At the r2SCAN+rVV10 level, ordered LiBr1.5Cl0.5O2 (Cm) shows a computed energy band gap of 1.77 eV.
According to DFT-r2SCAN, Ba2NdBiO6 (C2/m) has a maximum n⁷p²/(ρv) for Brillouin scattering of 32.1 10⁻⁹ m² s/kg, a dn_avg/dP of -1.86 10⁻³ per GPa, a max. stress optical coefficient (SOC) of 19.72 per TPa and a maximum acousto-optic figure of merit M2 for longitudinal waves of 1.14 10⁻¹⁵ s³/kg.
According to r2SCAN, for the best-conducting or the mean polarisation, Sr2Mg7P (P-3) (wavelength: 850, thickness: 10) (remark: above a zero of ε1 at 0.54 eV that is too damped to count) has an energy of the first plasmon for the polarisation of highest conductivity or averaged over polarisations of 10.74 eV.
According to DFT-r2SCAN, Na5Bi2H (Amm2) has an E_form of -0.36 eV atom⁻¹.
At the DFT-r2SCAN level, zircon-type TbVO4 shows a density ρ of 5.65 g/cm^3 and a ΔE vs. competing phases of -210 meV per atom.
At the r2SCAN+rVV10 level, K2Au3 (Immm) shows an E_form of -0.31 eV atom⁻¹.
At the PBEsol with the coupling to phonons level, CaPtBi (F-43m) shows an electronic specific heat coefficient γ of 6.82 mJ/(mol K²).
In the lab, BiO2 (P21/m) shows a volume of 23.80 Å³/atom (298 K, diffraction). According to DFT-r2SCAN, BiO2 (P42/mnm) has a cell volume per atom of 15.3 Å^3/atom.
According to DFT-HSE06, LiBeGe2P (P3m1) has a computed energy band gap of 0.78 eV.
According to a calculation of effective masses (r2SCAN on HSE06's structure, without spin-orbit coupling), double perovskite Sr2AlSbO6 has a r2SCAN-calculated average mh* of 1.71 m0, an electron effective mass for density of states calculations of 0.33 m0, a m*e along the lightest axis of 0.34 m0, an electron effective mass in the heaviest direction of 0.34 m0, a splitting between the lowest and next conduction bands at the conduction band minimum of 2.84 eV and a m*_DOS,h of 4.84 m0.
At the DFT-HSE06 level, PdSnS (R3) shows a computed minimum direct band gap of 0.84 eV and a density ρ of 7.38 g/cm^3.
At the DFT-r2SCAN level, LiScHf2N4 (I-4m2) shows a cell volume per atom of 11.2 Å^3/atom.
At the DFT-r2SCAN level, LaZn2P2 (P-3m1) shows an E_form of -0.85 eV atom⁻¹.
According to DFT (LDA), LiGdCl4 (I41/a) has an attenuation length at a wavelength of 30.4 nm from time-dependent DFT of 59.8 nm, an attenuation length at a wavelength of 58.4 nm from time-dependent DFT of 11.3 nm, a TDDFT reflectance at 30.4 nm of 0.49 %, a TDDFT reflectance at 58.4 nm of 8.5 % and an optical penetration depth at 30.4 nm divided by that at 58.4 nm of 5.3.
As measured, SnS (Pnma) has a formation enthalpy of -0.518 eV/atom (298 K). According to DFT-r2SCAN, SnS (P1) has an E_form of -0.48 eV atom⁻¹.
At the an optimally tuned hybrid (PBE-based, with a spin-orbit correction) level, AuPH2 (P4222) shows a computed band gap indirectness (E_dir − Eg) from the optimally tuned hybrid of 0.00 eV.